formula, space group, expt., method, average volume per atom [Å³ per atom]
Cs2ZnSiTe4, #121, -, DFT (r2SCAN), 37.5
La2AgAuO6, #6, -, MACE-MPA-0 (machine-learned potential), 15.4
rock-salt zinc telluride, #225, ZnTe (F-43m): volume = 28.22 Å³/atom (diffraction), MACE-MPA-0 (machine-learned potential), 23.9
CoAl2, #123, -, DFT-PBEsol, 14.6